orthorhombic CdTe (space group Pbca, #61)
functional: r²SCAN+rVV10
hole eff. mass (a direction): 0.24 m0
m$_h$* (∥ b): 1.1 m0
m$_h$* (∥ c): 1.3 m0
experiment: CdTe (F-43m): hole mass = 0.72 mₑ (of the heavy hole); CdTe (zincblende, F-43m): hole mass = 0.66 m_e

monoclinic FeNbO4 (space group P2/c)
functional: r²SCAN+U
m* of holes at 12° from the c-axis: 1.6 m0
m$_h$* (12° from a*): 2.2 m0
m$_h$* (∥ b): 6.6 m0